| Compound | Space group | System | Functional | Remark | Result | lab value |
|---|---|---|---|---|---|---|
| Li2AlO2F | P-3m1 | - | LDA | - | average volume per atom 7.8 Å^3/atom | - |
| AsPO$_{4}$ | Cmcm | - | B1WC | - | calculated energy gap 5.09 eV | - |
| Ni$_{2}$Co$_{3}$ intermetallic | R$\bar{3}$m | - | MACE-MPA-0 (machine-learned potential) | - | formation energy from the elements 0.01 eV per atom | - |
| InGa$_{3}$As$_{2}$Sb$_{2}$ | R3m | - | PET-MAD-S 1.6 (machine-learned potential) | - | Voigt–Reuss–Hill shear modulus 31.05 GPa; VRH Young's modulus 78.12 GPa; elastic tensor component C$_{11}$ 99.71 GPa; elastic tensor component C$_{12}$ 33.36 GPa; elastic tensor component C$_{13}$ 26.52 GPa; elastic tensor component C$_{33}$ 111.5 GPa | - |
| Sb$_{4}$Se$_{3}$ | R$\bar{3}$m | - | optPBE-vdW | doubtful: differences from other cells or methods may come from unequal k-meshes, smearings or other settings | lowest optical-branch frequency at the BZ center (negative for an imaginary mode) 26.30 cm⁻¹ | - |
| AgAuSe2 | C2/m | - | vdW-DF3-opt1 | - | formation energy from the elements -0.06 eV per atom | - |
| NiAuTe (nickel gold telluride) | F$\bar{4}$3m | lattice parameters set to NiCuTe values | r2SCAN | - | average distance from each atom to its closest neighbor 2.522 Å; ⟨d⟩ from the Au site to its 4 NNs 2.522 Å | - |
| AlB$_{3}$SbAs$_{3}$ | Pm | - | PBEsol | without LO-TO splitting | top zone-centre optical mode 651 cm⁻¹ | - |
| GeTe2 | Pbcn | - | LDA | - | average volume per atom 28.2 Å^3/atom | - |
| rock-salt yttrium mononitride | Fm$\bar{3}$m | uniaxial strain ε = +3% along [001] | GW (G0W0@HSE06) | - | calculated E$_{g}$^dir 1.617 eV | unstrained YN (Fm-3m): smallest direct gap 1.45 eV (powder, optical absorption edge) |
| ordered AuTe0.5S1.5 | Cc | - | r2SCAN | - | calculated E$_{g}$^dir 1.584 eV | - |
| Zr$_{4}$GaSi (zirconium gallium silicide) | I422 | - | PBEsol | - | K$_{0}$ 124 GPa | - |